DFT results

spinel MgV2O4 (space group Fd-3m), +3% biaxial strain in the (001) plane, other dimensions held | optB88-vdW (remark: not the ground state) | N(E) within ~0.4 eV of E_F 0.635 states/eV per atom | spin polarization near the Fermi level 89.48 % | largest local magnetic moment (spin contribution) 1.814 μB [measured: MgV2O4 (Fd-3m): ordered moment 0.47 μB (for V, the component along c, at a low temperature, by neutron diffraction, on a single crystal)]
B2 nickel monoaluminide, -2% axial strain in the [110] direction | mBEEF | N(E) within ~0.2 eV of E_F 0.391 states/eV per atom | average v_F 7.365 10⁵ m/s | strain energy 4.375 meV/atom | uniaxial stress (+ tensile, − compressive) -5.816 GPa
strontium silver silicide (SrAgSi) (space group I-4m2) | HSE12s | volume per atom 25.6 Å³/atom
BeIn2SnAs2P2 (space group C2), under 1 GPa pressure | HISS+SOC | volume per atom 23.1 Å³/atom
CsCaP (space group P4/nmm), +1% biaxial strain in the (001) plane | r2SCAN+D4 (remark: without LO-TO splitting) | top zone-centre optical mode 242 cm⁻¹
In4P3Sb (space group R3m) | GGA-PBEsol | Hill-averaged shear modulus G_H 26.78 GPa | VRH Young's modulus 69.63 GPa | stiffness matrix element C11 98.41 GPa | stiffness matrix element C12 40.56 GPa | stiffness matrix element C13 33.87 GPa | stiffness matrix element C33 109.3 GPa
gallium aluminum selenide (Ga2Al3Se8) (space group C2/m) | rVV10 | theoretical electronic band gap 0.00 eV
Cd2BeSeTe2 (space group P3m1) | GGA-PBEsol | electron band mass 0.09 m_e
intermetallic InSn (space group P-6m2) | HSE06 hybrid DFT | N(E) within ~0.2 eV of E_F 0.442 states/eV per atom | average v_F 12.80 10⁵ m/s
V3S5Se (space group P3m1), using the Mo3S5Se cell parameters | optPBE-vdW | N(E) within ~0.2 eV of E_F 0.431 states/eV per atom | spin polarization near the Fermi level -58.72 % | largest local magnetic moment (spin contribution) 0.872 μB
intermetallic Cd2ScPd2 (space group C2/m) | BEEF-vdW (remark: without LO-TO splitting) | top zone-centre optical mode 200 cm⁻¹
Sr2Ag4AlPbGe2 (space group C2) | vdW-DF3-opt2 (remark: doubtful: it includes the strain energy of another functional's geometry) | excess enthalpy over a mechanical mixture of Imm2 SrAg2PbGe and Imm2 SrAg2AlGe -6.191 meV/atom
barium scandium copper sulfide (BaScCuS3) (space group Cmcm) | PET-MAD-S 1.6 (machine-learned potential) | E_f -1.94 eV/atom
LiBSnO4 (space group I-4) | MACE-MPA-0+D3(BJ) (machine-learned potential) | volume per atom 11.0 Å³/atom
D1a WNi4, ε = +2.4% along [110], all other strain components zero | PET-OMAD-S (machine-learned potential) | strain energy 6.979 meV/atom | uniaxial stress (+ tensile, − compressive) 8.004 GPa
BeHg4S4Te (space group R3m) | HSEsol | theoretical electronic band gap 0.00 eV